Ag2SnBr4Cl2 (I4/mmm)
functional: HSE06
computed smallest direct gap: 2.384 eV

wurtzite SiGe (P63mc), -2.4% biaxial strain in the (0001) plane
functional: GW (G₀W₀@PBE)
computed smallest direct gap: 1.377 eV

CsLaNb2O7 (P4/mmm)
functional: PBE
computed smallest direct gap: 1.882 eV

Cd5Hg2SeTe6 (Imm2)
functional: r2SCAN
computed smallest direct gap: 0.549 eV

InGa2P3 (Cc)
functional: PBE
computed smallest direct gap: 1.546 eV

PbZrO2Se (P4mm)
functional: PBE
computed smallest direct gap: 2.315 eV

Pb2ZnBr6 (I4/mmm), at the lattice parameters of Pb2ZnCl6
functional: LDA
computed smallest direct gap: 2.242 eV

Sr2PbHf3O9 (P4/mmm)
functional: r2SCAN
computed smallest direct gap: 3.578 eV

2H-SnS2 (P-3m1), +3% shear strain between [11-20] and [1-100]
functional: GW (G₀W₀@PBE)
computed smallest direct gap: 2.582 eV
experiment: unstrained SnS2 (P-3m1): smallest direct gap 2.88 eV (optical measurement)

2H-SiC (P63mc), uniaxial [11-20] strain of -2.25%
functional: GLLB-SC
computed smallest direct gap: 5.458 eV
experiment: unstrained SiC (3C, F-43m): smallest direct gap 6.0 eV (298 K)

CsCl-type TlI (Pm-3m)
functional: B3LYP
computed smallest direct gap: 3.232 eV
experiment: TlI (Cmcm): band gap 2.8 eV

Ga4P2AsSb (Cm), applied [100]–[010] shear of +2.25%
functional: PBEsol+D3(BJ)
computed smallest direct gap: 0.194 eV